BaMoTeO5F2 (P21/c): calculated and measured properties

### Volume
| source | value | notes |
|---|---|---|
| r2SCAN | 15.3 Å³/atom | calculated |
| experiment | 15.20 Å³/atom | 293 K, diffraction |